formula & symmetry & case & functional & remark & result & experimental value \\
\hline
trigonal In$_{4}$SeS$_{3}$ & P3m1 & - & PBE+D3(BJ) & - & mean atomic volume 27.1 Å3/atom & - \\
monoclinic Nb$_{3}$AsP$_{2}$ & Cm & Cm-ordered, unlike-pair fraction 50% & PBEsol & - & formation energy from the elements -0.98 eV/atom & - \\
trigonal ZnCdSeTe & P3m1 & (0001)-plane biaxial strain: +0.5% & PET-OMat-S (machine-learned potential) & - & mean atomic volume 30.0 Å3/atom & - \\
trigonal In$_{3}$Ag$_{7}$ & P3m1 & uniaxial strain ε = -0.8% along [0001] & PBE & doubtful: the k-mesh, or the interpolation on it, may be too coarse & mean atomic volume 20.2 Å3/atom & - \\
monoclinic SnHfS$_{2}$Se$_{2}$ & Pm & (100)-plane biaxial strain: +0.8% & vdW-DF & - & mean atomic volume 27.8 Å3/atom & - \\
rhombohedral Be$_{2}$KBO$_{3}$F$_{2}$ & R32 & - & PBEsol & - & mean atomic volume 11.8 Å3/atom & volume = 11.78 Å³/atom (diffraction) \\
orthorhombic NbLiO$_{3}$ & Cmcm & - & PBEsol & - & transverse acoustic velocity v$_{T}$ in polycrystalline form 2.125 km/s; Debye temperature from elastic wave velocities 297.9 K & NbLiO3 (R3c): transverse speed of sound = 3600 m/s, or 3.6 km/s (single crystal, quasi-shear wave, about 5 deg from Z axis in Y-Z plane), Debye temperature = 583 K (4 to 10 K, calorimetric, niobium-rich crystal, heat capacity) \\
tausonite (TiSrO$_{3}$) & - & uniaxial strain ε = -1% along [001] & GW (G0W0@PBEsol) & - & calculated band gap E$_{g}$ 3.27 eV & unstrained TiSrO3 (cubic perovskite, Pm-3m): band gap = 3.2 eV \\
hexagonal Ni$_{2}$La$_{2}$I & P$\bar{6}$m2 & (11$\bar{2}$0)-plane biaxial strain: -2.25% & PBEsol & - & lattice parameter a 4.023 Å; lattice constant c 8.510 Å; ρ 7.095 g/cm^3; average nearest-neighbor distance 2.775 Å; minimum first-shell coordination distance d$_{min}$ of I 3.392 Å; d$_{max}$ from I to its first coordination shell 3.393 Å & unstrained Ni2La2I (P-6m2): a = 4.139, c = 8.814 Å (296 K, X-ray diffraction) \\
rhombohedral Al$_{2}$O$_{3}$ & R3m & under uniaxial strain of +2.4% in the [0001] direction, other dimensions fixed & GLLB-SC & - & m$_{e}$* 0.41 m_0 & - \\
trigonal BaGeCO & P3m1 & - & PBEsol & - & formation energy from the elements 0.20 eV/atom & - \\
rhombohedral Sn$_{2}$Au$_{3}$Ag$_{3}$ & R3m & - & LAK & - & average DOS within approximately ±0.2 eV of the Fermi level 0.245 states/eV per atom & - \\
Mn3Fe2Ni5 & P4/mmm & +1.5% biaxial strain in the (001) plane & PBE & - & average DOS within approximately ±0.2 eV of the Fermi level 0.862 states/eV per atom; spin polarization near the Fermi level -58.65 %; highest spin moment of any atom 3.501 Bohr magnetons; strain energy per atom 2.852 meV atom⁻¹; avg. in-plane stress (+ = tension) 2.947 GPa & - \\
Cu2F3 & R-3c & on the lattice of Ag2F3 & WC & - & calculated band gap E$_{g}$ 0.00 eV & - \\
monoclinic Mn$_{2}$CuAuSb$_{2}$ & Cm & - & RPBE & - & average DOS within approximately ±0.4 eV of the Fermi level 0.268 states/eV per atom; highest spin moment of any atom 4.387 Bohr magnetons & - \\
orthorhombic VTiO$_{4}$ & Pmn2$_{1}$ & - & WC & doubtful: it includes the strain energy of another functional's geometry & formation energy from the elements -2.83 eV/atom & - \\
orthorhombic AgNi & Cmmm & - & PBEsol & - & magnetic moment 0.11 μ_B/atom & - \\
tetragonal Zn$_{3}$Mg$_{2}$O$_{5}$ & I$\bar{4}$m2 & - & rigid-ion Morse (force field) & - & G$_{H}$ 34.57 GPa; VRH Young's modulus 95.75 GPa; C$_{11}$ 207.5 GPa; C$_{12}$ 78.75 GPa; C$_{13}$ 129.8 GPa; C$_{33}$ 156.3 GPa & - \\
rhombohedral Zr$_{3}$N$_{2}$ & R3m & - & PET-OMat-S (machine-learned potential) & - & mean atomic volume 14.7 Å3/atom & - \\
tetragonal Ti$_{5}$CN$_{4}$ & I4/m & (001)-plane biaxial strain: +1.6% & CHGNet 0.3.0 (machine-learned potential) & - & mean atomic volume 9.9 Å3/atom & - \\
rhombohedral Ga$_{2}$InScO$_{6}$ & R3 & (0001)-plane biaxial strain: -1.5% & LDA & - & avg. in-plane stress (+ = tension) -6.410 GPa & - \\
tetragonal InSc$_{2}$YN$_{4}$ & P4/mmm & - & PBEsol & - & G$_{H}$ 129.7 GPa; VRH Young's modulus 316.4 GPa; C$_{11}$ 353.0 GPa; C$_{12}$ 105.5 GPa; C$_{13}$ 107.3 GPa & - \\
GaAlP2 & P2/m & - & PBEsol & doubtful & static k value 13.6 & - \\
monoclinic Zr$_{4}$SSe$_{7}$ & C2 & - & HSE06@PBE & - & calculated band gap E$_{g}$ 2.64 eV & - \\
orthorhombic MoW & Cmmm & - & LDA & - & average DOS within approximately ±0.2 eV of the Fermi level 0.547 states/eV per atom; Fermi-surface average of v$_{F}$ 7.793 10⁵ m/s & - \\
InBiCr2O6 & R3 & - & PBE & - & highest spin moment of any atom 2.442 Bohr magnetons; harmonic average of the effective mass of holes over crystal directions 1.612 m_0 & - \\
tetragonal AlFeLa$_{2}$O$_{6}$ & P4/mmm & - & LDA & - & average DOS within approximately ±0.2 eV of the Fermi level 0.267 states/eV per atom; spin polarization near the Fermi level -55.95 % & - \\
trigonal Cd$_{4}$SeTe$_{3}$ & P3m1 & +2% biaxial (0001) strain at constant perpendicular cell length & PBEsol & - & harmonic average of the effective mass of holes over crystal directions 0.119 m_0; strain energy per atom 6.900 meV atom⁻¹; avg. in-plane stress (+ = tension) 1.803 GPa & - \\
orthorhombic NiCoSrBaO$_{5}$ & Pmmm & -4.5% biaxial (100) strain at constant perpendicular cell length & SevenNet-l3i5 (machine-learned potential) & - & strain energy per atom 44.67 meV atom⁻¹; avg. in-plane stress (+ = tension) -13.00 GPa & - \\
HfSSe & - & 2D sheet, -0.8% uniaxial strain along the shortest lattice vector & HSE06 & - & calculated lowest direct band-gap energy E$_{dir}$ 1.358 eV & - \\
orthorhombic Ga$_{3}$CoCa$_{2}$ & Fmmm & - & PBE & - & highest spin moment of any atom 0.480 Bohr magnetons & - \\
β-HgS & F$\bar{4}$3m & - & PBEsol & - & G$_{H}$ 15.77 GPa; VRH Young's modulus 43.51 GPa; C$_{11}$ 71.12 GPa; C$_{12}$ 54.84 GPa; C$_{44}$ 24.50 GPa; Voigt-Reuss-Hill Poisson ratio ν$_{VRH}$ 0.380 & C11 = 81.3 GPa (β, 300 K), C12 = 62.2 GPa (β, 300 K), C44 = 26.4 GPa (β, 300 K) \\